At the LDA level, P substituting for Se in Mg3S2Se (P-3m1) (1 in 4) shows an energy of substitution of 2.29 eV.

According to GGA-PBE, a two-dimensional structure of rhombohedral GeBi₂Te₄ (R3m, No. 160) (2 layers) (remark: doubtful) has a work function φ of 4.27 eV.

According to HSE06, monoclinic aluminium niobate (C2/m, No. 12) has a calculated smallest valence-to-conduction band gap at the same k-point of 5.312 eV.

At the GGA-PBE level, a neutral Ta-site vacancy (VTa) in trigonal TaSi₃C₄ (P3m1, No. 156) (32-atom cell, from the pure elements) shows a defect formation enthalpy ΔHf of 3.42 eV.

At the HSE06@PBE level, orthorhombic Cs₅Cl₃Br₂ (Cmmm, No. 65) shows a calculated largest energy gap near the Fermi level of 6.035 eV and a calculated occupied-unoccupied gap of 6.035 eV.

At the GGA-PBE level, Ta substituting for Sr in SrGa2 (P6/mmm) (1 in 8) shows a N(E) within ~0.4 eV of EF of 0.437 states/eV per atom.

At the PET-OMat-S (machine-learned potential) level, the hexagonal MnVC₂ (112̄0) surface (P6̄m2, No. 187) (6.7 Å film) shows a surface energy σ of 3.07 J m⁻².

In experiments on SnO2 (Pbcn), the band gap is 3.79 eV (film, (100) face, optical transmittance). According to PBE+rVV10L, the (100) surface of alpha-PbO2-type SnO2 (Pbcn) (7.2 Å film) has a calculated bandgap of 1.17 eV.